Hf2Pd3Au4 (space group C2/m) | GAM | density of states within about 0.2 eV of the Fermi energy 0.361 states/eV per atom
alpha-SnS (space group Pnma), -1.6% biaxial strain parallel to (001) | LC-ωPBE | calculated energy band gap 5.28 eV; vs measured: unstrained SnS (orthorhombic layered, Pnma): band gap = 1.15 eV (80 K, optical absorption)
CFN (space group Imm2) | LDA (remark: doubtful) | E_f -0.10 eV atom⁻¹
Fe3Ir (space group P4/mmm), +2.4% biaxial strain parallel to (001) | PBEsol | density of states within about 0.2 eV of the Fermi energy 0.768 states/eV per atom | Fermi velocity averaged over the Fermi surface 3.143 10⁵ m/s | spin polarization near the Fermi level -9.50 % | highest spin magnetic moment among all atomic sites 2.719 Bohr magnetons | strain energy 11.36 meV atom⁻¹ | half-trace of the in-plane stress tensor (compression negative) 6.246 GPa
Al3NO7 (space group R3m) | HSE06 (remark: doubtful) | CBM effective mass 7.09 m₀
Fe3Co3Ni2 (space group Immm) | r2SCAN | calculated energy band gap 0.00 eV
CuMnO2 (space group P-1), -2% biaxial strain in the (001) plane | LDA | highest spin magnetic moment among all atomic sites 3.716 Bohr magnetons; vs measured: unstrained CuMnO2 (triclinic, magnetically ordered, P-1): ordered moment = 3.05 μB (powder, for Mn, earlier neutron diffraction)
Mo2CoGe (space group F-43m), with the lattice vectors of Fe2CoGe | TASK | magnetic moment 0.22 μB/atom
TiNbN (space group P4/nmm) | HSE06 (remark: without LO-TO splitting) | ω_max(Γ) 618 cm-1
TaCo3 (space group Pmmn) | PBEsol | density of states within about 0.2 eV of the Fermi energy 1.252 states/eV per atom | spin polarization near the Fermi level -21.10 % | G_VRH 109.7 GPa | E_Hill 284.8 GPa | highest spin magnetic moment among all atomic sites 0.607 Bohr magnetons | Poisson's ratio (Hill) 0.298
Mg3S2Se (space group Cc) | PBEsol | E_f -1.34 eV atom⁻¹
Ti4IrZn3 (space group Pmmm) | PBEsol | lowest optical phonon frequency at Γ (imaginary shown as negative) 80.15 cm-1
marcasite FeS2 | GW (G₀W₀@PBE) | calculated direct gap Eg,dir 1.340 eV
HfTiAg10 (space group I4/mmm), +1% uniaxial strain along [001] | BEEF-vdW | density of states within about 0.4 eV of the Fermi energy 0.582 states/eV per atom
perfluoronaphthalene (C10F8) | HSE06+D3(BJ) | cell volume per atom 12.8 A^3/atom; vs measured: volume = 11.76 Å³/atom (100 K, diffraction)
HfTa4C3N (space group Cm) | LDA | density of states within about 0.2 eV of the Fermi energy 0.430 states/eV per atom
BaRhSi (space group P213) | PBEsol | E_f -0.68 eV atom⁻¹
Co4Ga3Ge (space group R3) | PBEsol | a-axis lattice constant 6.502 Å | lattice constant c 7.840 Å | D_calc 8.983 g cm⁻³ | average nearest-neighbor distance ⟨dNN⟩ 2.360 Å
C16H6S6 (space group C2/c), external pressure of 6 GPa | r²SCAN+D3(BJ)-ATM | hole eff. mass (directional harmonic avg.) 0.833 m₀
PtCuF4 (space group Immm), uniaxially strained by -1.5% along [100] | HSE06 (remark: doubtful: the k-mesh, or the interpolation on it, may be too coarse) | magnetic moment 0.11 μB/atom
V2Co (space group I4/mcm) | HSE06 | cell volume per atom 12.2 A^3/atom
Cr2MoZn12 (space group I4/m), with the lattice vectors of Cr2MoAu12 | PBEsol+DMFT | largest paramagnetic-state d-shell local moment at long times 4.008 Bohr magnetons | maximum equal-time d-shell moment 4.123 Bohr magnetons
Sc3Te2Se2 (space group C2/m) | r2SCAN | cell volume per atom 25.4 A^3/atom
antiperovskite Co3CuN | PET-OMat-S (machine-learned potential) | E_f 0.02 eV atom⁻¹